* RhCaF6 (space group No. 148): LDA magnetization M 0.1 μB per atom
* Cu11Co (space group No. 12), +1.5% (010) biaxial strain: HSE06 computed VBM–CBM gap 0.0 eV
* Al5P2AsSb2 (space group No. 119): mTASK (remark: doubtful) hole effective mass mh* harmonically averaged over directions 0.345 m_0
* Cu4Si2SeSTe4 (space group No. 8): LDA density of states within about 0.4 eV of the Fermi energy 0.278 states/eV per atom
* beta-USi2 (space group P6/mmm): HSE06 magnetization M 0.9 μB per atom
* Ni6Zn2N (space group P4/mmm): PBEsol formation energy from the elements -0.2 eV/atom
* PtCo3Al4 (space group Im-3m): LAK magnetization M 0.3 μB per atom
* MoLa2MgO6 (space group No. 148): r2SCAN magnetization M 0.2 μB per atom
* NbTaLa2O8 (space group No. 3), strained +0.75% in shear between [100] and [010]: r2SCAN hole effective mass mh* harmonically averaged over directions 1.934 m_0, strain energy 0.146 meV atom⁻¹, shear stress τ 0.442 GPa
* RuF2Br2 (space group Cmmm): HISS (remark: not the ground state) maximum site-projected spin moment 1.440 μ_B
* Al2Ru3Si (space group No. 65), +3% (100) biaxial strain: r2SCAN volume 13 Å^3/atom
* C4H20B4Br2N2O6 (space group No. 2), 3 GPa: rVV10 (remark: doubtful) hole effective mass mh* harmonically averaged over directions 3.777 m_0
* Ni5PdFe3Mn (space group No. 25): r2SCAN (remark: doubtful: it relaxed to a cell whose proportions differ from the given one's by over 8%) magnetization M 1.7 μB per atom
* C3H5NS2 (space group No. 2): MACE-MPA-0+D3(BJ) (machine-learned potential) volume 11 Å^3/atom [experiment: volume 11.34 Å³/atom (120 K, diffraction)]
* Sb2Ga2SSe5 (space group No. 164): PBEsol+D3(BJ) density of states within about 0.2 eV of the Fermi energy 0.176 states/eV per atom
* In3Y6O2 (space group No. 139), +2.4% (001) biaxial strain: r2SCAN out-of-plane strain normal to (001) -1.949 %
* C2H4P4 (space group No. 9): TM computed VBM–CBM gap 1.4 eV
* Y3ScO6 (space group R-3), +0.75% biaxial strain in the (10-10) plane: PBEsol (remark: doubtful) hole effective mass mh* harmonically averaged over directions 1.586 m_0
* Al4In2N3As3 (space group No. 156), strained +4.5% in shear between [0001] and [1-100]: HSE06 computed VBM–CBM gap 0.0 eV
* C16H11BrO (space group P1): LDA (remark: doubtful: it includes the strain energy of another functional's geometry) formation energy from the elements -0.1 eV/atom
* HfZrIr2Co2In2 (space group P-4m2): LDA computed VBM–CBM gap 0.0 eV
* PtRh5Fe2 (space group No. 139): OFR2 (remark: doubtful: it includes the strain energy of another functional's geometry) formation energy from the elements -0.1 eV/atom
* Ca2VO3 (space group Immm): r2SCAN (remark: doubtful) conduction-band effective mass 1.41 m_0
* Cr2Sc2CSi2 (space group No. 12), ε_[001] = +1%, uniaxial: r2SCAN cell parameter a 10.34 Å, lattice parameter b 3.478 Å, cell parameter along the c axis 6.769 Å, crystallographic density Dx 4.357 g cm⁻³, ⟨dNN⟩ 2.158 Å, smallest first-neighbour distance of chromium 1.878 Å